{"compound": "SnZnSe2", "space_group": "#160", "method": "optB86b-vdW", "computed largest gap near EF [eV]": 0.422, "computed E_gap (HOMO-LUMO) [eV]": 0.422}
{"compound": "ThPb(11-20) surface", "space_group": "#166", "system": "film thickness 5.2 Å", "method": "r²SCAN", "mean nearest-neighbor separation [Å]": 3.327, "distance between the top and bottom atomic planes of the slab [Å]": 3.298, "minimum nearest-neighbour distance [Å]": 3.276}
{"compound": "ordered Hg0.8Zn0.2Te(100) surface", "space_group": "#44", "system": "film thickness 9.0 Å", "method": "optB88-vdW", "CBM depth below vacuum [eV]": 3.95}
{"compound": "YBr3", "space_group": "C2/m", "system": "sheet, 2 layers", "method": "HSE06@PBE", "computed smallest valence-to-conduction band gap at the same k-point [eV]": 5.240}
{"compound": "3R-MoS2", "space_group": "R3m", "system": "sheet, 1 layer", "method": "PBE+D3(BJ)", "computed smallest valence-to-conduction band gap at the same k-point [eV]": 1.766}
{"compound": "Ta3TiSi8", "space_group": "C222", "system": "As substituting for Si (next to 5 Si, 3 Ta and 2 Ti), 6.25% As", "method": "r²SCAN", "density of states within about 0.4 eV of the Fermi energy [states/eV per atom]": 0.273}
{"compound": "ordered Sc0.75Al0.25N(11-20) surface", "space_group": "#166", "system": "film thickness 6.3 Å", "method": "PBE", "computed smallest valence-to-conduction band gap at the same k-point [eV]": 1.495}
{"compound": "ordered ZnSe0.5Te0.5", "space_group": "#156", "measured": "ZnSe0.5Te0.5 (alloy, F-43m): band gap 2.12 eV", "method": "PBE0", "computed largest gap near EF [eV]": 2.222, "computed E_gap (HOMO-LUMO) [eV]": 2.222}
{"compound": "W2MoSi6", "space_group": "#21", "method": "MACE-MPA-0 (machine-learned potential)", "formation enthalpy [eV atom⁻¹]": -0.35}
{"compound": "ordered Cd0.5Zn0.5Sb2(110) surface", "space_group": "#22", "system": "film thickness 4.6 Å", "method": "PBE", "CBM depth below vacuum [eV]": 3.85}
{"compound": "C54-titanium disilicide(100) surface", "system": "film thickness 6.0 Å", "measured": "TiSi2 (Fddd): work function 3.95 eV", "method": "optB88-vdW", "electron work function [eV]": 4.21}
{"compound": "hcp aluminum(10-11) surface", "system": "film thickness 10.9 Å", "measured": "Al (fcc, Fm-3m): mean surface energy 1.169 J/m² (polycrystal, ultrasonic measurement)", "method": "LDA", "remark": "doubtful: it includes the strain energy of another functional's geometry", "surface energy per unit area [J/m²]": 1.03}
{"compound": "Nb2O5 (niobium pentoxide)", "space_group": "#59", "system": "(010)-oriented surface, film thickness 12.9 Å", "method": "PBEsol", "surface energy per unit area [J/m²]": 0.75}
{"compound": "GaAlO3", "space_group": "R32", "system": "neutral Al vacancy, 40-atom cell", "method": "PBEsol", "average nearest-neighbor outward relaxation at the defect site [Å]": 0.171, "maximum displacement of a host atom from its unrelaxed position [Å]": 0.216}
{"compound": "rock-salt calcium sulfide", "space_group": "#225", "system": "substitutional bismuth impurity at the sulfur site (Bi_S), 6.25% Bi doping", "method": "BLYP", "total magnetic moment per cell [μB]": 1, "maximum site-projected spin moment [μB]": 0.292}
{"compound": "pyrochlore La2Ti2O7", "space_group": "Fd-3m", "system": "Sb substituting for Ti, 1 in 8", "method": "PBEsol", "remark": "doubtful", "substitution energy E_sub [eV]": 5.91}
{"compound": "3C-silicon carbide(110) surface", "space_group": "#216", "system": "H-capped slab of thickness 10.8 Å", "method": "PBEsol", "surface energy referenced to the bulk and molecular H2 [J/m²]": -0.037}
{"compound": "Al5P4As", "space_group": "I-4", "system": "neutral Al-on-As antisite, 40-atom cell, from the pure elements", "method": "PBE", "defect formation energy [eV]": 3.93}
{"compound": "Ba2SrZrTi2O9", "space_group": "#164", "method": "PBEsol", "remark": "doubtful: the cell and its end members may not have kept one structure", "ΔE_mix vs. P-3m1 Ba3ZrTi2O9 and P-3m1 Sr3ZrTi2O9 [meV atom⁻¹]": 0.933}
{"compound": "AuGa2(111) surface", "space_group": "#225", "system": "film thickness 3.5 Å", "method": "PET-OMAD-S (machine-learned potential)", "surface energy per unit area [J/m²]": 0.61}
{"compound": "epsilon-hafnium dihydride", "system": "neutral missing hydrogen atom (v_H), calculated in a cell of 48 atoms", "method": "r²SCAN", "density of states within about 0.4 eV of the Fermi energy [states/eV per atom]": 0.192}
{"compound": "Nb4S5Se3", "space_group": "P3m1", "method": "GFN1-xTB (tight binding)", "remark": "doubtful: the average over energy may be far from the value at the Fermi level itself, and can even change the other way", "density of states within about 0.4 eV of the Fermi energy [states/eV per atom]": 1.041}
{"compound": "Ge2MnTe4", "space_group": "R3m", "system": "sheet, 1 layer", "method": "rev-vdW-DF2", "magnetization M [μ_B/atom]": 0.40}
{"compound": "Li3SbS3 (lithium thioantimonite)", "space_group": "#148", "method": "PBEsol", "lattice parameter a [Å]": 7.034, "c lattice constant [Å]": 19.14, "density ρ [g cm⁻³]": 2.900, "mean nearest-neighbor separation [Å]": 2.466, "average nearest-neighbor distance around S (CN = 5) [Å]": 2.484}
{"compound": "NbWO4", "space_group": "P-6m2", "system": "under +1.5% of biaxial strain in the (0001) plane", "method": "PBEsol", "remark": "doubtful", "density of states within about 0.4 eV of the Fermi energy [states/eV per atom]": 0.320}
{"compound": "Sn3Ge2Si", "space_group": "#156", "system": "substitutional arsenic impurity at the tin site (As_Sn) (next to 3 Ge and 1 Sn), 1 of 12 replaced", "method": "WC", "remark": "doubtful: it includes the strain energy of another functional's geometry", "substitution energy E_sub [eV]": 0.49}
{"compound": "orthorhombic TiNiSi(010) surface", "space_group": "#62", "system": "film thickness 3.7 Å", "method": "PBE", "surface energy per unit area [J/m²]": 2.22}
{"compound": "WMoS2Se2", "space_group": "#156", "system": "substitutional chlorine impurity at the sulfur site (Cl_S) (next to 3 Mo), 1-in-8 doping, with -1.5% equibiaxial strain parallel to (0001)", "measured": "WMoS2Se2 (alloy, P63/mmc): optical gap 1.74 eV (nanostructure, UV-Vis absorbance)", "method": "r2SCAN0", "computed largest gap near EF [eV]": 0.599, "computed E_gap (HOMO-LUMO) [eV]": 0.000, "total magnetic moment per cell [μB]": 1, "maximum site-projected spin moment [μB]": 0.373}
{"compound": "Hf2ZrS4Se2", "space_group": "#12", "method": "PBE+D3(BJ)", "formation enthalpy [eV atom⁻¹]": -1.57}
{"compound": "FeAsS (iron arsenic sulfide)", "space_group": "#14", "system": "(010)-oriented surface, film thickness 8.4 Å", "method": "LDA", "remark": "doubtful", "electron work function [eV]": 4.96}
{"compound": "ZnSn2O5(001) surface", "space_group": "#63", "system": "film thickness 5.2 Å", "method": "PBEsol+U", "electron work function [eV]": 6.17}
{"compound": "CuGaS2 (copper gallium sulfide)", "space_group": "#156", "system": "neutral missing sulfur atom (v_S) (next to 3 Cu and 1 Ga), biaxially strained by -4.5% in the (0001) plane, supercell of 36 atoms, pure-element chemical potentials", "method": "PBE", "remark": "doubtful", "defect formation energy [eV]": 0.59}